When Mg2GaBiO6 (R3, #146) (-3% equibiaxial strain in (10-10)) is calculated with AM05, the calculated band gap is 1.56 eV. When tetragonal zircon BiVO4 (I41/amd) (+1.6% uniaxial strain along [100], other dimensions held) is calculated with r2SCAN meta-GGA, the calculated band gap is 2.96 eV. When GaAlN2 (Cm, #8) (+1.5% uniaxial deformation along [100]) is calculated with DD-r2SCANH, the calculated band gap is 4.93 eV. When MgThI6 (P-31m, #162) is calculated with DD-r2SCANH, the calculated band gap is 4.39 eV. When LuVO4 (I4_1/amd, #141) (at the lattice parameters of BiVO4) is calculated with LMBJ, the calculated band gap is 3.91 eV. Experimentally, unstrained LuVO4 (I41/amd) has a band gap of 3.8 eV (single crystal). We ran DFT (PBEsol) on KGaC (P6_3/mmc, #194) (remark: doubtful: the gap is so narrow that the bands may be crossed or inverted) and found that its calculated band gap is 0.06 eV. When Ti5Ta (Cmmm, #65) is calculated with OFR2, the calculated band gap is 0.00 eV. We ran DD-r2SCANH on MgO (Fm-3m, #225) (+3.6% equibiaxial strain in (110)) and found that its calculated band gap is 7.60 eV. Experimentally, unstrained MgO (Fm-3m) has a band gap of 7.7 eV (direct, optical). We ran TASK on K2PtSe2 (Immm) and found that its calculated band gap is 1.60 eV. We ran HSE06 hybrid DFT on Cd3ZnO4 (Pm, #6) (shear strain of +5.4% between the [001] and [010] directions) and found that its calculated band gap is 1.06 eV. In experiments on unstrained Cd3ZnO4 (alloy, Fm-3m), the optical gap is 2.8 eV. We ran HSE12s on LaYMo2B2N2 (P4mm, #99) and found that its calculated band gap is 0.00 eV. When Ba2Ni2SnSbGe4 (Amm2) (on the lattice of Ba2Pt2SnSbGe4) is calculated with HSE03+SOC, the calculated band gap is 0.00 eV. We ran r2SCAN+D3(BJ)-ATM on 4H-SnS2 (shear strain of +1.5% between the [1-100] and [11-20] directions) and found that its calculated band gap is 1.54 eV. In the lab, unstrained SnS2 (4-layer polytype, P63mc) shows a band gap of 2.22 eV (optical absorption). When Y3BiO4Se2 (Amm2) is calculated with HSE06 hybrid DFT, the calculated band gap is 2.53 eV. We ran DFT-LDA on Y2GaSi (Pm, #6) and found that its calculated band gap is 0.00 eV. We ran HSE06 hybrid DFT on Al3BSbAs3 (Amm2, #38) and found that its calculated band gap is 1.48 eV. When alpha-cristobalite GeO2 is calculated with DSH, the calculated band gap is 7.95 eV. When GeO2 (rutile, P42/mnm) is measured, the band gap is 4.68 eV. We ran HSE06 hybrid DFT on SiCN2 (Pmn21) (+3% biaxial strain in the (001) plane, other dimensions held) and found that its calculated band gap is 2.75 eV. When BaPbW2O8 (I-4m2, #119) is calculated with HSE06 hybrid DFT, the calculated band gap is 5.72 eV. When CO2 (Pnma, #62) is calculated with r2SCAN+D3(BJ), the calculated band gap is 7.34 eV. We ran WC on Y3MoO6 (R-3, #148) and found that its calculated band gap is 0.98 eV. We ran LAK on PbP (C2/m, #12) and found that its calculated band gap is 0.00 eV. We ran HSE06 hybrid DFT on La3PS2 (Immm) (on the lattice of Y3PS2) and found that its calculated band gap is 0.00 eV. When MgZnC4N4S4 (I-4, #82) is calculated with HSE06 hybrid DFT, the calculated band gap is 5.29 eV. We ran SOGGA11-X on GaAlS3 (Cc, #9) (+1% uniaxial deformation along [001]) and found that its calculated band gap is 5.25 eV. When VNi2Al (Fm-3m, #225) is calculated with optB88-vdW, the calculated band gap is 0.00 eV. In experiments on it, the band gap is 0 eV (Heusler, a metal, no gap). We ran HSE06 hybrid DFT on Sr3HgF8 (Pm-3m, #221) and found that its calculated band gap is 5.25 eV. We ran CAM-B3LYP on SrPdBr6 (R-3) and found that its calculated band gap is 4.37 eV. We ran HSE06 hybrid DFT on MgZrIrTl (F-43m, #216) (at the lattice parameters of MgZrIrAl) and found that its calculated band gap is 1.27 eV. We ran mTASK on Mn3HgTe4 (P1, #1) (+3% uniaxial deformation along [010]) and found that its calculated band gap is 1.85 eV. We ran DD-r2SCANH+SOC on tetragonal HfO2 (+2% [110] uniaxial strain, lateral dimensions fixed) and found that its calculated band gap is 7.04 eV. Experimentally, unstrained HfO2 (phase not stated) has a band gap of 6.0 eV. We ran HSE06 hybrid DFT on K2HgSnSe4 (I-42m, #121) (-1.5% equibiaxial strain in (001)) and found that its calculated band gap is 2.40 eV. Experiment gives unstrained K2HgSnSe4 (tetragonal) a band gap of 2.01 eV.